Within GFN1-xTB (tight binding), ZB InP is found to have a G_VRH of 26.00 GPa, an isotropic Young's modulus in the Voigt–Reuss–Hill (VRH) scheme of 69.19 GPa, a stiffness matrix element C11 of 91.42 GPa, a stiffness matrix element C12 of 56.32 GPa, a stiffness matrix element C44 of 33.84 GPa and a ν_VRH of 0.331. Experiment gives it a shear modulus of 36.5 GPa (zincblende, isotropic polycrystal average), a Young's modulus of 86 GPa, a C11 of 100 GPa, a C12 of 57.6 GPa (single crystal, 298 K), a C44 of 45.6 GPa (298 K) and a Poisson's ratio of 0.292 (isotropic average of measured elastic constants).

MnCo₄Ni₃ in P4̄m2 (under uniaxial strain of +1% in the [001] direction) was studied in MACE-MPA-0 (machine-learned potential), where its V/N equals 11 Å³ per atom.

HgZn₇SeTe₇ in Pm (under uniaxial strain of -1% in the [001] direction) was studied in rSCAN, where its calculated E_gap equals 1.0 eV.

Within PBEsol, GeZrTi₂O₈ in Imm2 is found to have an effective mass of electrons of 0.88 m₀.

Within PBE, zinc-blende CdS (2 GPa) is found to have a directionally averaged hole effective mass (harmonic mean) of 0.295 m₀. In the lab, CdS (P63mc) at ambient pressure shows a hole mass of 0.8 m_e (300 K).

Hg₂SnSe₂Te in P3m1 (1.5 GPa) was studied in PBE, where its V/N equals 26 Å³ per atom.

GaBiO4 in P3121 (+3% biaxial strain in the (0001) plane) was studied in r2SCAN, where its calculated direct band gap equals 1.353 eV.

Within vdW-DF2, HfWC in P3m1 is found to have an E_form of -0.4 eV/atom.

PtNi3GeSi3 in Pm (-1.5% uniaxial strain along [100]) was studied in SevenNet-l3i5 (machine-learned potential), where its strain energy per atom equals 0.959 meV per atom and its uniaxial tensile stress (negative in compression) equals -1.570 GPa.

Within PBEsol, W2TiGeSi5 in I4mm (+2% biaxial strain in the (001) plane) is found to have a calculated E_gap of 0.0 eV.

Within HSE06@PBE, baddeleyite-type HfO₂ is found to have a calculated E_gap of 5.8 eV. Experiment gives HfO2 (P21/c) a band gap of 6.0 eV (monoclinic, approximate).

Within r²SCAN+rVV10, Ga₃AlP₄ in R3m (3 GPa) is found to have an effective mass of electrons of 0.39 m₀.

Within r2SCAN, Ir2Ni6GeSi7 in Pm (+1% biaxial strain in the (001) plane) is found to have a lattice parameter a of 5.249 angstrom, a b-axis length of 3.447 angstrom, a c-axis lattice parameter of 11.41 angstrom, a crystal density of 8.094 g/cc, a mean distance to the closest neighbouring atom of 2.315 angstrom and a minimum first-shell distance around Ir of 2.337 angstrom.

InAl₂Sb₃ in P3m1 was studied in HSE06, where its calculated E_gap equals 1.1 eV.

MnP-type NiGe (under uniaxial strain of +1% in the [010] direction) was studied in PBE, where its calculated E_gap equals 0.0 eV.

NaLiClI in R3m (at 0.5 GPa) was studied in CHGNet 0.3.0 (machine-learned potential), where its V/N equals 25 Å³ per atom.